CaMoN₂ (space group P6₃/mmc, hexagonal) was studied in AM05, where its volume equals 11.0 Å3/atom. Within r²SCAN, HfTi₂Au (space group P4/mmm, tetragonal) is found to have a softest optical mode frequency at q = 0 (negative if unstable) of 77.55 cm⁻¹. SnGe₃Si₆ (space group I-4m2, tetragonal) was studied in r²SCAN+rVV10+SOC, where its formation energy per atom equals 0.06 eV/atom. Within r²SCAN+SOC, K₄Pt₂SeS₃ (space group C2, monoclinic) (remark: doubtful) is found to have a hole effective mass (harmonic mean over directions) of 1.692 mₑ. Within r²SCAN, HfSi3C4 (space group P-4m2) is found to have a computed Eg^dir of 1.214 eV. Zr2N2O (space group I4/mmm) was studied in r²SCAN, where its cell length a equals 4.014 Å, its cell length c equals 11.06 Å, its volumetric mass density equals 4.219 g cm⁻³ and its mean nearest-neighbour (NN) spacing equals 2.043 Å. CsAuZnTe2 (space group Cmme) was studied in HSE06, where its formation energy per atom equals -0.72 eV/atom. Within PBEsol, Hf₄BN (space group Cmmm, orthorhombic) is found to have a formation energy per atom of -0.82 eV/atom. B₂BrI₅ (space group Pm, monoclinic) was studied in rVV10, where its softest optical mode frequency at q = 0 (negative if unstable) equals 28.80 cm⁻¹. CrB-type tantalum monoboride (-0.75% uniaxial deformation along [001]) was studied in LDA, where its near-Fermi-level density of states (DOS, window half-width ≈ 0.2 eV) equals 0.218 states/eV per atom and its Fermi-surface average of vF equals 6.476 10⁵ m/s. SiGe (space group Amm2, orthorhombic) ([100]–[001] shear strain: +3%) was studied in PET-MAD-S 1.6 (machine-learned potential) (remark: without LO-TO splitting), where its top zone-centre optical mode equals 479 cm⁻¹. In the lab, Si0.5Ge0.5 (diamond-type random alloy, Fd-3m) shows a highest zone-centre phonon of 490 cm⁻¹ (film, 300 K, Raman scattering). wurtzite indium nitride (space group P6₃mc, hexagonal) ([1-100]–[0001] shear strain: +4.5%) was studied in PBEsol, where its strain energy per atom equals 4.625 meV atom⁻¹ and its τ_shear equals 2.141 GPa. Within PBEsol, YMoO3 (space group Pnma) (+1.2% uniaxial strain along [001]) (remark: not the ground state) is found to have a near-Fermi-level density of states (DOS, window half-width ≈ 0.4 eV) of 0.503 states/eV per atom, a spin polarization near the Fermi level of 26.72 % and a largest local spin magnetic moment μ_spin of 0.461 μ_B. Within MACE-MPA-0 (machine-learned potential), PtPdSi4 (space group P4/mmm) (at 5 GPa) (remark: without LO-TO splitting) is found to have a top zone-centre optical mode of 304 cm⁻¹. Within PBEsol, RbPdO₆Br (space group P312, trigonal) is found to have a softest optical mode frequency at q = 0 (negative if unstable) of 68.70 cm⁻¹, a relative permittivity εr (electronic contribution, averaged over directions) of 5.060 and a static refractive index n(0) averaged over directions of 2.249. Be₂Hg₄TeSe₅ (space group Cm, monoclinic) was studied in r²SCAN, where its volume equals 25.5 Å3/atom. Within PET-OMat-S (machine-learned potential), Mg2Cd2SeS3 (space group Pmm2) is found to have a formation energy per atom of -0.91 eV/atom. germanium diselenide (space group Pa-3, cubic) was studied in r²SCAN (remark: doubtful), where its near-Fermi-level density of states (DOS, window half-width ≈ 0.4 eV) equals 0.313 states/eV per atom. Within r²SCAN+D4+SOC, Ga₆PNSb₄ (space group C222, orthorhombic) is found to have a near-Fermi-level density of states (DOS, window half-width ≈ 0.4 eV) of 0.143 states/eV per atom. CuAu2NiIn (space group P3m1) was studied in LDA, where its formation energy per atom equals 0.23 eV/atom. Within r²SCAN, ZnTlAlSeS₂Te (space group P1, triclinic) is found to have a volume of 26.3 Å3/atom. Within r²SCAN, In₄Ge₂TeS (space group I-4, tetragonal) is found to have a formation energy per atom of -0.28 eV/atom. AgAuSnO₂ (space group C2/c, monoclinic) was studied in DD-r²SCANH, where its computed energy band gap equals 1.58 eV. beta-copper(I) tetraiodomercurate(II) was studied in r²SCAN (remark: without LO-TO splitting), where its top zone-centre optical mode equals 136 cm⁻¹. Within PET-OMat-S (machine-learned potential), In₄GaAsSb₄ (space group Imm2, orthorhombic) is found to have a formation energy per atom of -0.13 eV/atom. Within HSE12, TaMo₂SiC₄ (space group P3m1, trigonal) is found to have a B0 of 237 GPa. In₄Si₃GeO₁₄ (space group P1, triclinic) was studied in PBEsol (remark: doubtful: the cell isn't fully relaxed), where its hole effective mass (harmonic mean over directions) equals 1.883 mₑ, its isotropic shear modulus μ (Hill approximation) equals 58.45 GPa, its Hill-averaged Young's modulus equals 154.0 GPa, its maximum zone-centre phonon frequency ω_max of the modelled cell equals 1156 cm⁻¹, its mixing enthalpy with respect to P21/c In₂Si₂O₇ and P21/c In₂Ge₂O₇ equals 4.037 meV atom⁻¹ and its νH equals 0.317. Al₂GaN₃ (space group P-3m1, trigonal) was studied in PBEsol, where its volume equals 8.7 Å3/atom. Within HSE06, CaLa2Ru (space group R-3m) is found to have a computed energy band gap of 0.00 eV. oxygen (space group P4₂/mnm, tetragonal) was studied in rVV10, where its largest local spin magnetic moment μ_spin equals 0.644 μ_B. Within r²SCAN, FrAu₃S₂ (space group P-3m1, trigonal) (same cell size and shape as FrAg₃S₂) is found to have an εs of 7.9. Within HSE06, lead zirconate (space group R-3c, rhombohedral) is found to have a volumetric mass density of 8.172 g cm⁻³, a cell length a of 5.851 Å and a ⟨dNN⟩ (Pb site, 12-fold coordination) of 2.932 Å. In experiments on PbZrO3 (Pbam), the density is 8.3 g/cm³.